Crystal; Symmetry; System; Theory; Remark; Result; measured
orthorhombic BaTiO3; -; neutral oxygen monovacancy (next to 2 Ti), 30-atom supercell; r²SCAN; -; "average outward movement of the atoms coordinating the defect site 0.094 Å; maximum change in position of a host atom 0.120 Å"; -
cubic spinel MgV2O4; -; -; HSE06; not the ground state; largest on-site spin moment 1.863 Bohr magnetons; ordered moment 0.47 μB (for V, the component along c, at a low temperature, by neutron diffraction, on a single crystal)
Sb6Se4Te5; C2/m; -; r2SCAN+D3(BJ); -; formation energy -0.18 eV atom⁻¹; -
sodium titanium tantalum oxide NaTi2TaO6; R-3; -; N12; -; formation energy -2.60 eV atom⁻¹; -
tin germanide SnGe11; Pmm2; neutral germanium monovacancy (site 3 of 7), 24-atom supercell; GFN1-xTB (tight binding); -; density of states within about 0.4 eV of the Fermi energy 0.337 states/eV per atom; -
Fe-Ni compound Fe2Ni7; P-31m; (0001) face, 6.0 Å slab; r²SCAN; -; magnetic moment 1.28 μB per atom; -
Ga7P6As; Cm; neutral antisite arsenic on the phosphorus sublattice (site 6 of 6), 28-atom supercell; r²SCAN; -; "average outward movement of the atoms coordinating the defect site 0.060 Å; maximum change in position of a host atom 0.067 Å"; -
Ag6Al; R-3; -; MACE-MPA-0 (machine-learned potential); -; "elastic stiffness c44 19.35 GPa; VRH Poisson's ratio 0.381; polycrystalline longitudinal sound velocity 3.479 km s⁻¹; polycrystalline shear wave velocity 1.527 km s⁻¹; Debye temperature from elastic wave velocities 197.4 K"; -
Pt-Ni-Cu-Al compound Pt2NiCuAl6; Cm; (010) face, 4.1 Å slab; r2SCAN+rVV10; -; calculated band gap Eg 0.00 eV; -
ordered PbSe0.25Te0.75; Pm; neutral antisite selenium on the tellurium sublattice (site 2 of 3), 32-atom cell, chemical potentials of the pure elements; LDA; doubtful: it includes the strain energy of another functional's geometry; E_form -0.10 eV; -
sodium bismuth fluoride NaBiF6; R-3; substitutional magnesium on the sodium site, substitution level 1/4; PBEsol; doubtful; "net spin magnetic moment per cell 0.405 Bohr magnetons; largest on-site spin moment 0.023 Bohr magnetons"; -
ordered GaP0.75Sb0.25; Amm2; substitutional bismuth on the antimony site, substitution level 1/4; PBEsol; -; ΔE_sub 0.67 eV; -
Mo-Ru-Co compound MoRu2Co; P-6m2; (11-20) face, 5.4 Å slab; r2SCAN+rVV10; -; "density of states within about 0.2 eV of the Fermi energy 0.933 states/eV per atom; spin polarization ratio near the Fermi energy -12.88 %; largest on-site spin moment 2.196 Bohr magnetons"; -
Sb2Te3; C2/m; -; HSE06; -; calculated band gap Eg 0.37 eV; Sb2Te3 (R-3m): band gap 0.3 eV (300 K)
TiCoCuAl; F-43m; W substituting for Ti, 1 in 8; r²SCAN; -; density of states within about 0.4 eV of the Fermi energy 0.686 states/eV per atom; -
ordered SnS0.5Se1.5; P2/m; free-standing 2D crystal, 2 ML; r2SCAN+D3(BJ); -; electron affinity 5.22 eV; -
zirconium palladium antimonide ZrPd2Sb; P6_3/mmc; neutral antisite antimony on the palladium sublattice, 32-atom cell, chemical potentials of the pure elements; HSE06; doubtful: it includes the strain energy of another functional's geometry; E_form 2.29 eV; -
Te2O3F2; P-1; substitutional phosphorus on the oxygen site (site 3 of 3), substitution level 1/12; rVV10; doubtful; calculated width of the largest electronic gap close to EF 1.154 eV; -
cobalt nickel silicide CoNi2Si6; C2/m; substitutional gallium on the silicon site (4-fold site), substitution level 1/24; r²SCAN; -; "cell length a 5.338 Å; b lattice parameter 5.345 Å; cell parameter along the c axis 8.480 Å; average distance from the dopant site to its 4 nearest neighbors 2.372 Å; ΔV/V (per-atom volumes) 0.470 %"; -
strontium bismuth oxide SrBi2O4; R-3m; substitutional tin on the bismuth site, substitution level 1/8; HSE06+D3(BJ); doubtful: it includes the strain energy of another functional's geometry; ΔE_sub -0.30 eV; -
NiSi; Pmmn; Al substituting for Ni, 1 in 16; PBEsol; -; density of states within about 0.4 eV of the Fermi energy 0.350 states/eV per atom; -
lanthanum vanadium iridium silicide La2VIr4Si3; P-4m2; substitutional germanium on the silicon site (5-fold site), substitution level 1/9; OFR2; doubtful; net spin magnetic moment per cell 2.413 Bohr magnetons; -
CdHg2SeTe2; I-4m2; neutral Te vacancy, 30-atom cell; HSE06; -; "calculated width of the largest electronic gap close to EF 1.012 eV; calculated electronic gap between occupied and empty levels 1.012 eV"; -
Sc4Ge2O; I4/mmm; substitutional aluminum on the germanium site, substitution level 1/10; PET-MAD-S 1.6 (machine-learned potential); -; ΔE_sub 1.28 eV; -